{"compound": "WIrB₄", "space_group": "Pmma", "method": "r2SCAN", "bulk modulus [GPa]": 318}
{"compound": "Rh₃Tl₄Bi₂", "space_group": "I4/mcm", "method": "r2SCAN", "bulk modulus [GPa]": 83}
{"compound": "GdNi4B", "space_group": "P6/mmm", "method": "r2SCAN", "bulk modulus [GPa]": 171}
{"compound": "ScRe₃Si₈", "space_group": "P4/mmm", "method": "r2SCAN", "bulk modulus [GPa]": 204}
{"compound": "BaLa2O4", "space_group": "Fd-3m", "system": "no spin", "method": "r2SCAN", "bulk modulus [GPa]": 93}
{"compound": "Tl₂Hg₃S₄", "space_group": "C2/c", "method": "r2SCAN+rVV10", "bulk modulus [GPa]": 35}
{"compound": "MgZr3Nb5", "space_group": "I4mm", "method": "r2SCAN", "bulk modulus [GPa]": 102}
{"compound": "ScAgSn", "space_group": "Pnma", "method": "r2SCAN", "bulk modulus [GPa]": 84}
{"compound": "HfWC2", "space_group": "P63/mmc", "method": "PBE", "bulk modulus [GPa]": 308}
{"compound": "Pd₂PtAu", "space_group": "R3̄m", "method": "r2SCAN", "bulk modulus [GPa]": 193}
{"compound": "rhombohedral KNbO₃", "space_group": "R3m", "method": "r2SCAN+rVV10", "bulk modulus [GPa]": 139, "lab value": "KNbO3 (Amm2): bulk modulus 142 GPa (high-pressure X-ray diffraction)"}
{"compound": "CeInGaH", "space_group": "P3m1", "method": "r2SCAN", "bulk modulus [GPa]": 62}
{"compound": "TiGaAlGe", "space_group": "I-4m2", "method": "r2SCAN", "bulk modulus [GPa]": 116}
{"compound": "Li₂Eu₂SbAs", "space_group": "P2₁/m", "method": "r2SCAN", "bulk modulus [GPa]": 40}
{"compound": "C15 CePt₂", "method": "PBE", "bulk modulus [GPa]": 150}
{"compound": "CuInGeSe₄", "space_group": "I4̄", "method": "r2SCAN+rVV10", "bulk modulus [GPa]": 40}